{"compound": "hexagonal Mo3VS8", "space_group": "P63/mmc", "method": "HSE06", "remark": "doubtful: it includes the strain energy of another functional's geometry", "energy relative to the ordered Pmm2 structure [meV/atom]": 6.459}
{"compound": "hexagonal Mn2Fe3Ge", "space_group": "P63/mmc", "method": "PET-OMat-S (machine-learned potential)", "remark": "without LO-TO splitting", "maximum zone-center phonon frequency (no LO-TO splitting) [cm^-1]": 373}
{"compound": "VMn2Ge", "space_group": "P4/mmm", "system": "-2.4% biaxial strain in the (100) plane", "method": "LDA+SOC", "net spin moment [μ_B/atom]": 0.18}
{"compound": "orthorhombic Cr3Ir13", "space_group": "Amm2", "method": "r2SCAN", "mean nearest-neighbour distance [angstrom]": 2.661, "lattice parameter a [angstrom]": 7.663, "cell parameter along the b axis [angstrom]": 7.615, "lattice constant c [angstrom]": 7.652, "avg. NN distance at the Cr site (12 neighbors) [angstrom]": 2.699}
{"compound": "hexagonal Sc4GaC2Pb", "space_group": "P-6m2", "method": "HSE06", "remark": "without LO-TO splitting", "maximum zone-center phonon frequency (no LO-TO splitting) [cm^-1]": 582}
{"compound": "triclinic AlAsSSe3", "space_group": "P1", "system": "uniaxial strain ε = +1.6% along [010]", "method": "HISS", "computed E_g^dir [eV]": 2.627, "elastic strain energy [meV/atom]": 0.433, "uniaxial stress (+ tensile, − compressive) [GPa]": 0.328}
{"compound": "A15 Nb3Si", "space_group": "Pm-3n", "system": "+2.4% equibiaxial strain in (111)", "method": "LDA", "cell volume per atom [Å3/atom]": 16.3, "lab value": "unstrained Nb3Si (Pm-3m): volume 18.79 Å³/atom (diffraction)"}
{"compound": "alpha-WCl6", "system": "P = 6 GPa", "method": "r2SCAN+D3(BJ)", "cell volume per atom [Å3/atom]": 20.6, "lab value": "WCl6 (R-3) at ambient pressure: volume 25.50 Å³/atom (diffraction)"}